At the PBE+D3(BJ) level, BiSbSTe2 in Cm ((100) in-plane biaxial strain of -0.8%) shows a ΔE vs. the undeformed cell of 0.902 meV per atom and a mean in-plane normal stress in the tension-positive convention of -0.608 GPa.

According to DFT-PBEsol, In4PAs2Sb in P3m1 (P3m1 atomic arrangement with 40% mixed pairs) has a total energy with respect to the P3m1 configuration with 20% unlike-atom pairs of -0.424 meV per atom.

At the DFT-PBEsol level, Mg3SeTe2 in P-3m1 (remark: without LO-TO splitting) shows a maximum zone-center phonon frequency (no LO-TO splitting) of 290 1/cm.

According to DFT-PBEsol, CsKCa2Sb2 in Pmmm has a DOS near E_F (about ±0.2 eV) of 0.292 states/eV per atom.

At the DFT-PBE level, PtIrNi2Si4 in Pm shows a DOS near E_F (about ±0.2 eV) of 0.289 states/eV per atom.

At the DFT-PBEsol level, Ca3BN3 in P4/mmm shows a cell volume per atom of 14.3 Å³/atom. Experimentally, it has a volume of 14.78 Å³/atom (diffraction).

According to DFT-PBEsol, ThSbS in P4/nmm has a G_Hill of 49.28 GPa, a Young's modulus (Voigt–Reuss–Hill average) of 125.8 GPa, a second-order elastic constant C11 of 145.4 GPa, a second-order elastic constant C12 of 93.13 GPa, a second-order elastic constant C13 of 47.00 GPa and a second-order elastic constant C33 of 179.2 GPa.

At the RPBE level, ScIn2GaO6 in R3 (uniaxial [11-20] strain of -0.8%) shows a calculated direct band gap of 2.962 eV.